compound, symmetry, system, theory, computed Eg^dir [eV], experiment
Cd2AlNbS6, R3, +1.5% biaxial strain in the (11-20) plane, HSE06@PBE, 2.089, -
ordered Sn0.25Si0.75O2, C2/m, "uniaxial [010] strain of +2%, laterally clamped", HSE06@PBE, 4.656, -
K2AuAs, Cmcm, "+2% biaxial strain in the (001) plane, other dimensions held", PBE, 1.054, -
F2HP, P212121, "(001) biaxial strain, ε = -1%", PBE0@PBE, 4.870, -
Sc2TaVO8, I-4, -, AM05, 2.510, -
InGaZnO4, R3m, -, LDA, 1.224, "InGaZnO4 (R-3m): band gap 3.27 eV (powder, optical gap)"
Cd2HgTe3, I-4m2, -, HSE06, 0.847, -
SeTeW, R3m, -, WC, 1.423, -
ordered Al0.75Ga0.25As, P3m1, -, HSE06, 1.985, "Al0.75Ga0.25As (alloy, F-43m): smallest direct gap 2.42 eV (300 K, Schottky barrier photoresponse)"
Zr2Sn2S7Se, P3m1, at 2 GPa, r2SCAN+rVV10, 1.379, -
h-NSc, -, uniaxial [0001] strain of -3%, AM05, 1.067, "unstrained NSc (rock-salt, Fm-3m): smallest direct gap 2.1 eV"
HfO5W, I4mm, lattice parameters set to TiWO5 values, r2SCAN, 2.136, -
ordered In0.5Ga0.5P0.5As0.5, Pm, "(100) biaxial strain, ε = -1.2%", r2SCAN+D3(BJ), 0.927, -
Cd2SSe, P4/mmm, -0.8% uniaxial strain along [001], HSEsol, 1.406, -
SrTiO3, P63/mmc, -, PBE+rVV10L+U, 2.311, SrTiO3 (Pm-3m): smallest direct gap 3.74 eV (photoelectrolysis quantum efficiency)
In3N6Sc2Y, Cm, "(001) biaxial strain, ε = +2.4%", HSE03, 2.088, -
KBiS2, R-3m, -, HSE06@PBE, 2.433, "KBiS2 (alloy, Fm-3m): band gap 1.23 eV (diffuse reflectance)"
ordered Sc0.5In0.5N, P4/mmm, at p = 3 GPa, PBEsol, 1.055, -
AlN, -, "+3.6% biaxial strain parallel to (0001), zero out-of-plane strain", rev-vdW-DF2, 3.384, "unstrained AlN (adamantine, P63mc): band gap 6.2 eV (300 K)"
ZrSiGe2O8, P-1, -, HSE06@PBE, 3.843, -
CdGeHfO6Zn, R3, "(0001) biaxial strain, ε = +2.25%", PBE, 2.136, -
Cs2SrPbCl6, P4/mmm, -, PBEsol, 2.627, -
O4PY, I41/amd, lattice parameters set to ScPO4 values, PBE, 6.670, "unstrained O4PY (I41/amd): optical gap 8.55 eV (powder, 7 K, exciton peak in VUV luminescence excitation spectrum)"
Sn2GeSiO8, Cmm2, -, PBE0, 4.092, -